First-principles data

Formula, Symmetry, Functional, Remark, Result, expt.
Lu2Hf3, P2/m, r2SCAN, the magnetic order is undecided, highest magnetic moment on any atom 0.30 μB; magnetization 0.08 T; absolute spin polarisation at the Fermi level 4 %; energy change from FM to the most stable non-FM ordering 0.0 meV per magnetic atom, -
rhombohedral Ag1 O4 Rh2, "R-3m, No. 166", r²SCAN+rVV10, the magnetic order is undecided, highest magnetic moment on any atom 0.22 μB; magnetization 0.00 T; absolute spin polarisation at the Fermi level 0.00 %; energy change from FM to the most stable non-FM ordering -2 meV per magnetic atom, -
orthorhombic Cl3 Eu1 In1, "Cmcm, No. 63", r²SCAN+rVV10, the magnetic order is undecided, highest magnetic moment on any atom 6.84 μB; magnetization 0.55 T; energy change from FM to the most stable non-FM ordering 0.0 meV per magnetic atom, -
orthorhombic nickel orthosilicate, "Imma, No. 74", r²SCAN+U, the magnetic order is undecided, highest magnetic moment on any atom 1.71 μB; magnetization 0.00 T; energy change from FM to the most stable non-FM ordering -18 meV per magnetic atom, "Ni2SiO4 (Pnma): ordered moment 2.08 μB (for Ni, 2 K, neutron powder diffraction)"
tetragonal barium superoxide, "I41/amd, No. 141", r2SCAN, the magnetic order is undecided, highest magnetic moment on any atom 0.33 μB; magnetization 0.12 T; energy change from FM to the most stable non-FM ordering 0.0 meV per magnetic atom, -
rhombohedral Ni8 O7, "R-3m, No. 166", r2SCAN, -, highest magnetic moment on any atom 1.57 μB; magnetization 0.00 T; energy change from FM to the most stable non-FM ordering -148.6 meV per magnetic atom, -
Co4IrPt4, C2/m, r2SCAN, -, highest magnetic moment on any atom 2.21 μB; magnetization 1.00 T; absolute spin polarisation at the Fermi level 50 %; energy change from FM to the most stable non-FM ordering 44 meV per magnetic atom, -
monoclinic Mg1 Ni1 O10 Sn1 Ti3, "P2/m, No. 10", HSE06, -, highest magnetic moment on any atom 1.70 μB; magnetization 0.00 T; energy change from FM to the most stable non-FM ordering -2 meV per magnetic atom, -
triclinic Co1 O7 Ti3, "P-1, No. 2", r2SCAN, -, highest magnetic moment on any atom 2.48 μB; magnetization 0.00 T; energy change from FM to the most stable non-FM ordering -8 meV per magnetic atom, -
trigonal Eu2 Hf1 N3, "P-3m1, No. 164", r2SCAN, the magnetic order is undecided, highest magnetic moment on any atom 6.34 μB; magnetization 1.75 T; absolute spin polarisation at the Fermi level 98 %; energy change from FM to the most stable non-FM ordering 1 meV per magnetic atom, -
tetragonal K3 N8 Si2 W2, "P-4, No. 81", r2SCAN, the magnetic order is undecided, highest magnetic moment on any atom 0.12 μB; magnetization 0.04 T; absolute spin polarisation at the Fermi level 71 %; energy change from FM to the most stable non-FM ordering 2 meV per magnetic atom, -
orthorhombic Co9 Fe5 Ni1 Si5, "Imm2, No. 44", r2SCAN, -, highest magnetic moment on any atom 3.10 μB; magnetization 1.53 T; absolute spin polarisation at the Fermi level 39 %; energy change from FM to the most stable non-FM ordering 58 meV per magnetic atom, -